First-principles data

Within vdW-DF-cx, orthorhombic Nb2Si3C5 [Imm2, #44] is found to have an average DOS within approximately ±0.4 eV of the Fermi level of 0.489 states/eV per atom.
The (11-20) surface of HfTiN2 [P-6m2] (4.5 Å film) was studied in DFT (PBE), where its calculated bandgap equals 0.0 eV.
Within BLYP, a neutral Ca interstitial in CaPbB4C4 [I422] (40-atom cell, from the pure elements) (remark: doubtful: it includes the strain energy of another functional's geometry) is found to have a formation energy of 2.4 eV.
A neutral Cd-site vacancy (V_Cd) (site 1 of 4) in trigonal ordered CdS0.75Se0.25 [P3m1, #156] (32 atoms/cell) was studied in DFT (PBE), where its average outward movement of the atoms coordinating the defect site equals -0.076 Å and its maximum host-atom displacement equals 0.243 Å.
Within DFT (PBEsol), the (11-20) facet of rhombohedral silver chromium disulfide (AgCrS2) [R3m, #160] (3.5 Å slab) is found to have a net magnetic moment μ of 0.8 μB per atom.
Within DFT (PBEsol), CuPt-ordered InGaAs2 [R3m] (remark: doubtful: it includes the strain energy of another functional's geometry) is found to have a formation enthalpy of -0.2 eV per atom.
Co substituting for Ir (Co_Ir) in cubic Mo3Ir [Pm-3n, #223] (1 out of 8) was studied in rSCAN, where its average DOS within approximately ±0.4 eV of the Fermi level equals 1.004 states/eV per atom, its spin polarisation near the Fermi level equals -4.14 %, its total spin moment per cell equals 3.125 μ_B and its largest atomic spin magnetic moment equals 1.751 μ_B.
orthorhombic diruthenium phosphide (Ru2P) [Pnma, #62] was studied in DFT (PBE), where its average DOS within approximately ±0.4 eV of the Fermi level equals 0.897 states/eV per atom.
monoclinic MoReS2Se2 [Cm, #8] was studied in PBE+D3(BJ), where its lattice constant a equals 12.48 Å, its b equals 3.167 Å, its unit-cell parameter c equals 5.550 Å, its volumetric mass density equals 7.723 g cm⁻³, its average distance from each atom to its closest neighbor equals 2.426 Å and its β (conventional cell) equals 98.68 °.
Within r2SCAN+D3(BJ), a neutral Sb vacancy (site 1 of 5) in In3Al3AsSb5 [Pmm2] (24-atom cell, from the pure elements) (remark: doubtful: it includes the strain energy of another functional's geometry) is found to have a formation energy of 3.2 eV.
The (010) surface of Sc3InN4 [P21/m] (8.1 Å film) was studied in DFT (PBE), where its calculated bandgap equals 0.7 eV.
Within WC, the (100) surface of PtNiGe2 [Pmn21] (5.4 Å film) (remark: doubtful: it includes the strain energy of another functional's geometry) is found to have an E_surf of 1.5 J m⁻².
Within DFT-LDA, the (10-10) surface of YSc2N3 [P-3m1] (11.2 Å film) is found to have an E_surf of 3.3 J m⁻².
Within SevenNet-0 (machine-learned potential), orthorhombic CoCuGeSi [Pmn21, #31] is found to have a lowest Γ-point phonon frequency excluding acoustic modes (imaginary reported as negative) of 82.87 cm⁻¹.
Within r2SCAN meta-GGA, the (001) facet of FeSi-type PtAl (12.2 Å slab) is found to have an E_surf of 1.5 J m⁻².
Experimentally, the (110) surface of GaSb (F-43m) has an ionisation energy of 4.91 eV ((110) face). Within DFT-LDA, the (110) surface of zinc-blende GaSb [F-43m] (12.8 Å film) is found to have a valence band maximum below the vacuum level of 4.6 eV.